[PET-MAD-S 1.6 (machine-learned potential)] GaSc5N6 in Cm: volume = 13.0 Å³/atom
[DFT-PBEsol] monoclinic ScAl₃O₆ in Cm, No. 8 (remark: doubtful): electron effective mass m* = 1.56 m₀
[DFT-PBE] monoclinic In₃Pb₂ in C2/m, No. 12: electronic DOS in a window of about ±0.2 eV centered on the Fermi energy = 0.491 states/eV per atom
[DFT-PBE] HfNbS₄, sheet, +2% biaxial strain in its plane: average nearest-neighbor distance ⟨d_NN⟩ = 2.517 Å, out-of-plane distance between the outermost atoms = 2.956 Å, minimum first-shell coordination distance d_min of Nb = 2.505 Å, maximum distance from Nb to its first-shell neighbors = 2.515 Å
[DFT-r2SCAN] orthorhombic Li₂MnSiO₄ in Fmm2, No. 42, +1% biaxial strain in the (100) plane: magnetic moment = 0.00 μ_B/atom
[DFT (LDA)] SnSiO4 in P63: electron effective mass m* = 0.57 m₀
[r2SCAN+D3(BJ)] tetragonal MgPbO₂ in P4mm, No. 99: calculated band gap = 1.90 eV
[rSCAN] trigonal In₆NP₃Sb₂ in P3m1, No. 156: calculated band gap = 0.00 eV
[DFT-PBE] Ga4Al4NP7 in Cm, +3.6% shear strain between [001] and [010]: calculated band gap = 0.33 eV
[DFT-PBE] LaCo2B2 in I4/mmm: volume = 13.3 Å³/atom
[DFT (LDA)] trigonal ordered Ga₀.₇₅Al₀.₂₅P in P3m1, No. 156, +2% uniaxial strain along [0001]: calculated direct gap E_g,dir = 1.526 eV
[DFT-HSE06] marcasite-type RuSb2 in Pnnm: calculated band gap = 0.57 eV; vs measured: band gap = 0.29 eV (marcasite, single crystal, electrical resistivity)
[DFT-PBEsol] rhombohedral NaAsNCl in R3m, No. 160: harmonic mean of the directional hole effective masses = 0.669 m₀
[rigid-ion Morse (force field)] Sr2ZrTiO6 in Amm2 (remark: doubtful; without LO-TO splitting): maximum zone-center phonon frequency (no LO-TO splitting) = 963 cm^-1
[DFT-r2SCAN] fluorite-type CoSi₂ in Fm-3m, No. 225: D(E_F) = 0.322 states/eV per atom, ⟨v_F⟩ = 7.878 10⁵ m/s, isotropic shear modulus μ (Hill approximation) = 78.27 GPa, VRH Young's modulus = 207.3 GPa, single-crystal elastic constant C11 = 267.8 GPa, single-crystal elastic constant C12 = 161.6 GPa; vs measured: Young's modulus = 160 GPa, C11 = 225 GPa (single crystal, 298 K, ultrasonic), C12 = 138 GPa (single crystal, 298 K, ultrasonic)
[DFT-HSE06] trigonal Sc₂Al₃BN₆ in P3m1, No. 156: calculated band gap = 3.61 eV